Formula  Symmetry  System  Method  Remark  Result  observed
Ba4N2FBr  R-3m  -  HISS  -  calculated largest spacing between adjacent energy levels near the Fermi level 2.229 eV; calculated energy separation between the highest filled and lowest empty states 2.229 eV  -
intermetallic TiRuAl5  P4/mmm  point defect Zr_Ti, 1 in 4  r2SCAN-L  doubtful: it includes the strain energy of another functional's geometry  substitutional energy -0.47 eV  -
HgZn4S2Te3  Cm  neutral point defect Hg_Zn (site 2 of 4), 30-atom cell  HSE06 hybrid DFT  -  average outward movement of the atoms coordinating the defect site 0.152 Å; displacement d_max of the most displaced host atom 0.160 Å  -
intermetallic MgYAu2  P4/mmm  neutral point defect V_Au, 32-atom cell  LAK  -  density of states within about 0.4 eV of the Fermi energy 0.466 states/eV per atom  -
Be3N2  P63/mmc  -  HSE06 hybrid DFT  -  length of lattice vector a 2.828 Å; c lattice constant 9.698 Å; volumetric mass density 2.721 g/cm^3; ⟨dNN⟩ 1.680 Å; smallest interatomic separation 1.633 Å  a = 2.841, c = 9.693 Å (diffraction), density = 2.71 g/cm³ (β, hexagonal, theoretical (X-ray) density)
Ga4NPAs2 (100) surface  I-42m  10.6 Å film  HSE06 hybrid DFT  -  calculated band gap 0.80 eV  -
CaMg5Ag2  Immm  (100) surface, 7.2 Å film  GGA-PBEsol  -  density of states within about 0.2 eV of the Fermi energy 0.583 states/eV per atom  -
Ag4SnSb  P4/mmm  -  PET-OMAD-S (machine-learned potential)  -  minimum optical phonon frequency ω_min at the Γ point (imaginary modes negative) 48.47 cm-1  -
intermetallic Sc3Cu2Al7  C2/m  point defect Ge_Al (6-fold site), 1 in 21  r2SCAN meta-GGA  -  substitutional energy 0.26 eV  -
neptunyl fluoride  R-3m  freestanding sheet, 2 layers  rev-vdW-DF2  -  magnetic moment 0.20 μB/atom  -
In7GaSe5S3  P3m1  point defect Sb_S (site 3 of 3), 1 in 12  mBEEF  -  cell spin magnetic moment 1 μ_B; highest spin moment of any atom 0.167 μ_B  -
barium strontium scandium oxide (BaSr2Sc2O6)  I4/mmm  (101) surface, 8.0 Å film  HSEsol  -  calculated band gap 4.14 eV  -
Hf2Zr3TiFeSe2  Cm  -  PET-OMat-S (machine-learned potential)  -  polycrystalline transverse sound velocity 2.566 km s⁻¹; Debye temperature from elastic wave velocities 320.7 K  -
CsKSiH6  F-43m  neutral point defect K_i, 72-atom cell, from the pure elements  r2SCAN+D3(BJ)-ATM  doubtful  E_form 0.81 eV  -
Sb2SSe2  Cm  -  rVV10  -  mean atomic volume 27.2 Å^3/atom  -
potassium gold telluride (KAuTe2)  P4/mbm  point defect Sb_Te, 1 in 16  BEEF-vdW  -  cell spin magnetic moment 1 μ_B; highest spin moment of any atom 0.249 μ_B  -